| formula | space group | case | lab value | functional | V/N [Å³ per atom] |
|---|---|---|---|---|---|
| rock-salt lanthanum antimonide | - | - | volume = 33.93 Å³/atom (diffraction) | r2SCAN+D4 | 35.0 |
| NaHgAs7O18 | R3m | - | - | r2SCAN+rVV10 | 11.3 |
| trigonal Sc4Zr9S24 | P-3m1 | - | - | r2SCAN+rVV10 | 22.6 |
| rhombohedral LiVO3 (lithium metavanadate) | R-3 | - | - | r2SCAN+U | 9.7 |
| tetragonal BeAl2SiN4 | I-4 | - | - | r2SCAN | 9.4 |
| trigonal Ti16Ni48C | P3m1 | nonmagnetic calculation | - | r2SCAN | 11.3 |
| hexagonal Zr5Pb4 | P6_3/mcm | - | - | r2SCAN | 23.4 |
| Ga4SbP3 | Pmn21 | - | - | r2SCAN+rVV10 | 21.9 |
| orthorhombic B3AsO6 | P2_12_12_1 | - | - | PBEsol | 15.0 |
| cubic ThTa26C27 | Fm-3m | - | - | r2SCAN | 11.4 |
| tetragonal Nb2Pt3 | I4/mmm | - | - | r2SCAN | 16.3 |
| KNi4P3 | P4/mmm | - | - | PBEsol | 15.4 |
| triclinic Sr8Ca8Y7BeRu8O48 | P1 | - | - | r2SCAN | 13.1 |
| rhombohedral MnFeRhSb2(PO4)6 | R3 | - | - | r2SCAN+U | 12.6 |
| triclinic NdTbGaAlO6 | P-1 | - | - | r2SCAN | 10.9 |
| SrLaCrGeO6 | F-43m | - | - | r2SCAN+rVV10 | 11.3 |